Simulation summary

Task: estimate the DFT-LDA result for Ru5Cr in P-62m, #189.
Answer: near-Fermi-level density of states (DOS, window half-width ≈ 0.2 eV) 0.873 states/eV per atom

Q: What does SCAN give for Pt2TiS2Se4 in P3m1, #156 (at 0.5 gigapascals)?
A: The calculated energy band gap is 0.00 eV.

Q: What does GGA-PBEsol give for AlPd7 in Fm-3m, #225?
A: The near-Fermi-level density of states (DOS, window half-width ≈ 0.2 eV) is 1.327 states/eV per atom, the G_VRH is 62.06 GPa, the VRH-averaged elastic modulus E is 168.7 GPa, the elastic stiffness coefficient c11 is 248.1 GPa, the elastic stiffness coefficient c12 is 174.8 GPa and the elastic stiffness coefficient c44 is 88.32 GPa.

Q: What does r²SCAN give for V5S6 in P-31c, #163?
A: The near-Fermi-level density of states (DOS, window half-width ≈ 0.4 eV) is 0.705 states/eV per atom.

Task: estimate the DFT-LDA result for TiCo4Cu in F-43m.
Answer: near-Fermi-level density of states (DOS, window half-width ≈ 0.2 eV) 1.388 states/eV per atom, spin polarisation of the electronic states near the Fermi level -58.79 % and largest local spin magnetic moment μ_spin 1.003 μB

Q: What does GGA-PBEsol give for Be2KF5 in C2, #5 (+1% uniaxial strain parallel to [001])?
A: The average volume per atom is 13.5 Å³/atom.

Task: estimate the HSE result for AlCo3Fe2 in C2/m, #12.
Answer: near-Fermi-level density of states (DOS, window half-width ≈ 0.2 eV) 0.307 states/eV per atom, spin polarisation of the electronic states near the Fermi level -19.83 % and largest local spin magnetic moment μ_spin 3.202 μB

Q: What does PET-OMat-S (machine-learned potential) give for Rh2CoAl3 in P4/mmm?
A: The formation energy per atom is -0.92 eV/atom.

Task: estimate the GGA-PBEsol result for ordered ZnS0.25Se0.25Te0.5 in I-42m, #121.
Answer: absorption edge at α = 10 μm⁻¹ 2.517 eV, R(589 nm) 27.86 %, index of refraction at 589 nm 3.219, 589 nm extinction coefficient 0.216, index of refraction at 193 nm 1.741 and 193 nm extinction coefficient 2.405

Task: estimate the SCAN result for ordered Sn2CTe0.5Se0.5 in P-6m2, #187 (remark: doubtful: it includes the strain energy of another functional's geometry).
Answer: formation energy per atom 0.68 eV/atom

Q: What does r²SCAN give for MgZnSe2 in I-42d?
A: The hole effective mass (harmonic mean over directions) is 0.419 m_e.

Task: estimate the DFT-LDA result for GaIn6Sr2 in P-3m1, #164.
Answer: formation energy per atom -0.41 eV/atom

Task: estimate the r²SCAN result for P4Ta2O11 in P-1, #2 (remark: doubtful).
Answer: electron band mass 2.06 m_e

Q: What does GGA-PBEsol give for ordered Mg0.4Hg0.6S in I-4m2, #119?
A: The electron band mass is 0.11 m_e.

Q: What does r²SCAN give for CoMoZr4 in I422, #97?
A: The average volume per atom is 19.9 Å³/atom.

Task: estimate the r²SCAN result for Al5Ag in P4/mmm, #123.
Answer: near-Fermi-level density of states (DOS, window half-width ≈ 0.2 eV) 0.327 states/eV per atom

Task: estimate the SevenNet-0 (machine-learned potential) result for PbHgSTe in R3m, #160.
Answer: G_VRH 5.63 GPa, VRH-averaged elastic modulus E 15.81 GPa, elastic stiffness coefficient c11 45.71 GPa, elastic stiffness coefficient c12 25.75 GPa, elastic stiffness coefficient c13 18.54 GPa and elastic stiffness coefficient c33 35.27 GPa

Task: estimate the r²SCAN result for Al5InAs4P2 in P3m1, #156 (at 4 gigapascals).
Answer: median optical transition energy 5.040 eV

Q: What does r2SCAN+D4 give for GaAg4 in I-42m, #121?
A: The near-Fermi-level density of states (DOS, window half-width ≈ 0.2 eV) is 0.412 states/eV per atom.

Task: estimate the LDA (VWN) result for Th4N2As2SO in C222, #21.
Answer: hole effective mass (harmonic mean over directions) 0.274 m_e

Task: estimate the revPBE0 result for Bi2O2Se in I4/mmm (-2.4% uniaxial strain along [100], other dimensions held).
Answer: calculated smallest valence-to-conduction band gap at the same k-point 2.988 eV

Task: estimate the AM05 result for VRh in P4/mmm (at 6 GPa).
Answer: average volume per atom 12.8 Å³/atom
In experiments on VRh (P4/mmm) at ambient pressure, the volume is 13.58 Å³/atom (diffraction).

Task: estimate the GGA-PBEsol result for manganese aluminium boride MAB phase in Cmmm, #65 (+1.2% isotropic strain within the (100) plane).
Answer: lattice parameter along the a axis 2.847 Å, lattice parameter b 11.13 Å, lattice parameter c 2.831 Å, volumetric mass density 5.866 g/cc, mean NN distance 1.996 Å and minimum first-shell distance around Al 2.286 Å
As measured, Mn2AlB2 (Cmmm) has a = 2.921, b = 11.071, c = 2.897 Å (single crystal, 296 K, single-crystal X-ray diffraction, on the paper's own axes).

Q: What does PET-OMat-S (machine-learned potential) give for Pd3CoFe4 in P4/mmm, #123?
A: The elastic stiffness coefficient c44 is 92.72 GPa, the Poisson's ratio (Voigt–Reuss–Hill average) is 0.319, the isotropic aggregate V_P is 5.037 km/s, the polycrystalline transverse sound velocity is 2.595 km/s and the θ_D from the mean sound velocity is 365.7 K.